compound & symmetry & system & theory & calculated smallest direct gap [eV] & measured \\
\hline
Al2AsSb & P-4m2 & -1% biaxial strain in the (001) plane & GW (G0W0 from PBE) & 1.402 & - \\
ZrPtGe & F-43m & +2% biaxial strain in the (111) plane & SCAN & 1.649 & - \\
rocksalt SrS & - & uniaxial [111] strain of +1.2% & HSE06@PBE & 3.978 & unstrained SrS (NaCl structure, Fm-3m): smallest direct gap = 4.83 eV (2 K, at X) \\
GaAs & - & - & DFT-HSE06 & 1.420 & band gap = 1.42 eV (sphalerite, 298 K) \\
CsBr & Pm$\bar{3}$m, cubic & constrained to the CsCl lattice & HSE06@PBE & 5.728 & unstrained CsBr (CsCl type, Pm-3m): band gap = 7.3 eV (mostly low-temperature values) \\
cubic Li$_3$Sb & - & strained +5.4% in shear between [001] and [110] & GW (G0W0 from LDA) & 2.769 & Li3Sb (Fm-3m): smallest direct gap = 3.1 eV (film, optical) \\
BaCu$_2$S$_2$ & I4/mmm, tetragonal & - & DFT-r2SCAN & 0.749 & BaCu2S2 (α, Pnma): band gap = 2.3 eV \\
rocksalt BaSe & Fm$\bar{3}$m, cubic & +1% (001) biaxial strain & GW (G0W0 from PBE) & 3.344 & unstrained BaSe (NaCl structure, Fm-3m): smallest direct gap = 3.66 eV (2 K, at X) \\
Ge$_5$Si & P3m1, trigonal & +1.5% (11$\bar{2}$0) biaxial strain & PBE0 & 1.489 & - \\
rock-salt NaCl & Fm-3m & - & GW (G0W0 from PBEsol) & 8.018 & band gap = 9.0 eV (approximate, optical absorption) \\
chalcopyrite MgGeP$_2$ & - & - & HSE06@PBE & 2.048 & MgGeP2 (sphalerite, F-43m): band gap = 2.0 eV \\
half-Heusler HfPtGe & F-43m & - & HSE06@PBE & 1.982 & - \\